BLYP run on Cu2ScGaO4 in P-3m1 finished: volume = 13 Å³ per atom
PBE run on InGaAlSb3 in P3m1, under biaxial strain of +1.5% in the (0001) plane finished: lowest optical phonon at the zone centre (negative if imaginary) = 34.48 cm⁻¹
PBEsol run on TaNbC2 in P-6m2, using the TaNbN2 cell parameters finished: lowest optical phonon at the zone centre (negative if imaginary) = 144.3 cm⁻¹
LDA run on Pt2PdNiSi4 in Pm, -1% biaxial strain in the (010) plane finished: lattice constant a = 5.365 Å, lattice constant b = 3.541 Å, lattice constant c = 5.794 Å, density = 10.07 g/cm³, mean distance to the nearest neighbour = 2.352 Å, shortest distance from Pt to its first shell of neighbours = 2.331 Å
PBEsol run on Li4AgInSn2 in R-3m finished: volume = 18 Å³ per atom
PBEsol run on In2GaAlSe6 in R3 finished: elastic constant C44 = 16.26 GPa, Poisson's ratio (Hill average) = 0.360, longitudinal speed of sound in a polycrystal = 4.151 km/s, transverse speed of sound in a polycrystal = 1.941 km/s, elastic Debye temperature = 228.5 K
PBE run on VCoSi in Pnma, +1% biaxial strain in the (001) plane finished: volume = 12 Å³ per atom; vs expt.: unstrained VCoSi (Pnma): volume 12.23 Å³/atom (293 K, diffraction)
PBEsol run on columbium carbide (NbC) in P6_3/mmc finished: volume = 11 Å³ per atom; vs expt.: NbC (Fm-3m): volume 11.16 Å³/atom (diffraction)
rigid-ion Morse (force field) run on Mg3ZnO4 in P4/mmm, under 2.5 GPa finished: volume = 9 Å³ per atom
LDA run on Mg8S7Se in P3m1 finished: theoretical smallest direct gap = 2.701 eV
PET-OMat-S (machine-learned potential) run on TiVSe2Te2, two-dimensional structure, biaxially strained in plane by +1% finished: energy relative to the unstrained cell = 1.420 meV/atom, mean in-plane stress, positive in tension = 0.623 N/m
EAM (force field) run on Co2AgPd in P2/m finished: lowest optical phonon at the zone centre (negative if imaginary) = 76.65 cm⁻¹